Computed values

- Fe4GaAlN2 in P-6m2, No. 187: PBEsol+DMFT largest lasting moment of a d shell in the paramagnet 0.503 μB, largest instantaneous moment of a d shell 1.831 μB, mass enhancement of the quasiparticles 1.693
- MnAu9Cu2 in P4/mmm, No. 123, at 10 GPa: r2SCAN change in volume -5.541 %
- ScAu2O4 in I41/a, No. 88: MACE-MPA-0 (machine-learned potential) elastic constant C44 32.00 GPa, Poisson's ratio (Hill average) 0.361, longitudinal speed of sound in a polycrystal 4.398 km/s, transverse speed of sound in a polycrystal 2.053 km/s, elastic Debye temperature 299.2 K
- CuAgB2S4 in I-4, No. 82: PET-MAD-S 1.6 (machine-learned potential) formation energy -0.39 eV per atom
- BaGa2Se2Te2 in Cccm, No. 66: r2SCAN lowest optical phonon at the zone centre (negative if imaginary) 29.10 cm⁻¹, mean electronic relative permittivity 6.265, long-wavelength refractive index (mean over directions) 2.503
- full-Heusler FeCo2Ge, -1% biaxial strain in the (001) plane: PBEsol mean Fermi velocity 2.132 10⁵ m/s, spin polarisation near the Fermi level -66.72 %, largest spin moment on one atom 2.740 μB, energy relative to the unstrained cell 0.900 meV/atom, mean in-plane stress, positive in tension -0.696 GPa
- NpAsS in P4/nmm, +0.5% biaxial strain in the (001) plane: LDA net magnetic moment 1.20 μB per atom
- TaSe2 in R-3m, No. 166, +1.6% biaxial strain in the (0001) plane: rev-vdW-DF2 volume 22.9 Å³ per atom [lab value: unstrained TaSe2 (P63/mmc): volume = 21.75 Å³/atom (diffraction)]